Calculations on the (100) surface of CsCNS (Pnma) (12.3 Å film) with DFT (PBE) yield an ionization energy of 5.54 eV.
With DFT (PBE), we obtain for the (010) surface of SnSi2Ge3 (Imm2) (18.4 Å film, hydrogen-capped) an ionization energy of 4.20 eV.
With SCAN, we obtain for Si3Ge2Sn (100) (Imm2, No. 44) (4.1-Å-thick slab passivated with hydrogen) an ionization energy of 5.03 eV.
With DFT (PBEsol), we obtain for the (110) surface of CsCl-type CsH (Pm-3m) (10.9 Å film) an ionization energy of 2.85 eV.
With PBE+D3, we obtain for a sheet of In2SeS (P-3m1) (2 layers) an ionization energy of 5.74 eV.
With HSE06 hybrid DFT, we obtain for the V_S^× defect (site 1 of 4) in a sheet of Mo3S4Te2 (27 atoms/cell) (remark: doubtful) an ionization energy of 5.13 eV.
Calculations on a two-dimensional crystal of BiTeCl (bismuth tellurium chloride) (P6_3mc, No. 186) (number of layers: 2) with HSE06@PBE (remark: doubtful) yield an ionization energy of 7.20 eV.
Calculations on Sc3Al2N5 (010) (Immm, No. 71) (t_film = 8.8 Å) with DFT (PBEsol) yield an ionization energy of 3.89 eV.
With DFT (PBE), we obtain for MgZnO2 (11-20) (P3m1, No. 156) (t_film = 8.2 Å) an ionization energy of 5.63 eV.
Calculations on thortveitite-type indium digermanate (110) (C2/m, No. 12) (t_film = 5.2 Å) with DFT-LDA yield an ionization energy of 7.71 eV.
Calculations on rock-salt lithium chloride (110) (t_film = 7.2 Å) with HSE06+D3(BJ) yield an ionization energy of 7.76 eV.
With PBE+D3(BJ), we obtain for a two-dimensional crystal of ZrPtSe2Te2 (Pm, No. 6) (1 ML) (remark: doubtful) an ionization energy of 4.75 eV.
Calculations on a two-dimensional crystal of BiTeI (bismuth tellurium iodide) (P3m1, No. 156) (number of layers: 3) with PBE+D3(BJ) (remark: doubtful) yield an ionization energy of 4.71 eV.
With WC, we obtain for CdSn2Te3 (10-10) (P-3m1, No. 164) (t_film = 15.5 Å) an ionization energy of 4.54 eV.
Calculations on Sr2HfZrO6 (001) (P2_1/c, No. 14) (t_film = 8.8 Å) with DFT (PBEsol) yield an ionization energy of 5.80 eV.
Calculations on Pb2SeTe (11-20) (R-3m, No. 166) (t_film = 4.4 Å) with DFT (PBEsol) yield an ionization energy of 4.76 eV.
With rev-vdW-DF2, we obtain for a sheet of alpha-GeSe (Pnma) (3 layers) an ionization energy of 4.72 eV. As measured, GeSe (orthorhombic layered, Pnma) has an ionisation energy of 5.48 eV (XPS).
With HSE06@PBE, we obtain for a sheet of BiSbSTe2 (R3m) (1 layer) (remark: doubtful) an ionization energy of 5.30 eV.
With r2SCAN meta-GGA, we obtain for the (001) surface of FeTaO4 (P21/c) (10.2 Å film) (remark: not the ground state) an ionization energy of 6.38 eV.
With PBEsol+D3(BJ), we obtain for the (110) surface of MgO (Fm-3m) (4.5 Å film) an ionization energy of 4.50 eV. Experiment gives MgO (Fm-3m) an ionisation energy of 6.7 eV (MIES).
With HSE03, we obtain for Ge2STe (010) (Cm, No. 8) (t_film = 8.1 Å) an ionization energy of 5.23 eV.
With rev-vdW-DF2, we obtain for a two-dimensional crystal of antimonselite (diantimony triselenide) (1 ML) an ionization energy of 5.40 eV. When Sb2Se3 (orthorhombic, Pbnm setting, Pnma) is measured, the ionisation energy is 5.13 eV ((100) face, XPS valence band edge and secondary electron cut-off).
Calculations on the (100) surface of Ga5P4As (Imm2) (3.9 Å film) with PW91 yield an ionization energy of 5.59 eV.
Calculations on Hg2SeTe (11-20) (P3m1, No. 156) (t_film = 6.6 Å) with HSEsol yield an ionization energy of 5.79 eV.
Calculations on a (110)-oriented surface of AlN (aluminium nitride) (Fm-3m, No. 225) (t_film = 21.5 Å) with DFT (PBE) yield an ionization energy of 4.52 eV. Experimentally, AlN (P63mc) has an ionisation energy of 9.5 eV (air-exposed epitaxial film, unchanged after sputter and anneal, synchrotron ARUPS).
With DFT (PBE), we obtain for the (11-20) surface of Pb2SSe (R-3m) (8.6 Å film) an ionization energy of 4.75 eV.
Calculations on InAlPAs (010) (Pm, No. 6) (t_film = 14.3 Å) with DFT (PBEsol) yield an ionization energy of 5.24 eV.
With HSE06@PBE, we obtain for MgCdZnO3 (010) (Cm, No. 8) (t_film = 6.6 Å) an ionization energy of 7.09 eV.
With LAK, we obtain for a sheet of TaIrTe4 an ionization energy of 4.41 eV.
With DFT-LDA, we obtain for a two-dimensional crystal of Sb2STe2 (R3m, No. 160) (1 ML) (remark: doubtful) an ionization energy of 5.09 eV.
With revPBE+D3(BJ), we obtain for a two-dimensional crystal of In3GaSe4 (Pm, No. 6) (1 ML) (remark: doubtful) an ionization energy of 5.99 eV.
Calculations on GaAlSb2 (11-20) (R3m, No. 160) (t_film = 4.4 Å) with DFT (PBE) yield an ionization energy of 4.99 eV.